Q: What does PBEsol+D3 give for Mg4 S1 Se1 Te2 (space group P-42m, no. 111)?
A: The V/N is 27.7 A^3/atom.

Task: estimate the CHGNet 0.3.0 (machine-learned potential) result for the lead tantalum oxide PbTaO3 (space group Pm-3m, no. 221) (at 20 GPa).
Answer: V/N 12.4 A^3/atom

Measurements on NdBO3 (Pnma) at ambient pressure find a volume of 11.73 Å³/atom (diffraction).
Task: estimate the PET-OMat-S (machine-learned potential) result for NdBO3 (space group Pnma) (at 3 GPa).
Answer: V/N 11.7 A^3/atom

Task: estimate the rVV10 result for As1 Ga1 In1 N1 (space group R3m, no. 160) (at 1 GPa).
Answer: V/N 18.9 A^3/atom

Experimentally, S (Fddd) has a volume of 25.78 Å³/atom (diffraction).
Task: estimate the PET-OMat-S (machine-learned potential) result for S (space group P3121).
Answer: V/N 34.2 A^3/atom

Task: estimate the DFT-PBEsol result for the lead zinc selenide PbZnSe2 (space group R3m, no. 160) (at 4.5 GPa).
Answer: V/N 26.4 A^3/atom

Experiment gives SiC (P63mc) a volume of 10.34 Å³/atom (diffraction).
Task: estimate the DFT-PBEsol result for 2H-silicon carbide (started as wurtzite).
Answer: V/N 10.3 A^3/atom

Q: What does PET-MAD-S 1.6+D3(BJ) (machine-learned potential) give for Mo1 S1 Se1 (space group P-6m2, no. 187)?
A: The V/N is 19.1 A^3/atom.

As measured, LiNbO3 (R3c) has a volume of 10.62 Å³/atom (293 K, diffraction).
Task: estimate the DFT-PBEsol result for lithium niobate (LiNbO3) (space group C2/m, no. 12).
Answer: V/N 12.0 A^3/atom

Q: What does MACE-MPA-0+D3(BJ) (machine-learned potential) give for the zirconium tin titanium oxide Zr2SnTiO8 (space group I-42m, no. 121)?
A: The V/N is 11.2 A^3/atom.

Q: What does PET-OMAD-S+D3(BJ) (machine-learned potential) give for In4 S1 Se3 (space group P-3m1, no. 164) (P-3m1 order with 17% unlike pairs)?
A: The V/N is 26.8 A^3/atom.

Q: What does PBE+U give for the rubidium potassium iron oxide Rb3K2Fe3O6 (space group I-42d, no. 122)?
A: The V/N is 20.0 A^3/atom.

Experiment gives WP2 (C2/m) a volume of 14.60 Å³/atom (diffraction).
Task: estimate the DFT-PBEsol result for α-tungsten diphosphide.
Answer: V/N 14.4 A^3/atom

Q: What does DFT-PBEsol give for the palladium platinum germanide PdPt5Ge3 (space group Amm2, no. 38) (at 4 GPa)?
A: The V/N is 14.9 A^3/atom.

In the lab, ScN (Fm-3m) shows a volume of 10.94 Å³/atom (diffraction).
Q: What does PET-OMat-S+D3(BJ) (machine-learned potential) give for rock-salt scandium nitride?
A: The V/N is 11.2 A^3/atom.

When unstrained ZrMo2O8 (C2/c) is measured, the volume is 13.00 Å³/atom (diffraction).
Task: estimate the DFT-PBE result for zirconium molybdate (ZrMo2O8) (space group C2/c, no. 15) (-1% uniaxial strain along [100]).
Answer: V/N 13.5 A^3/atom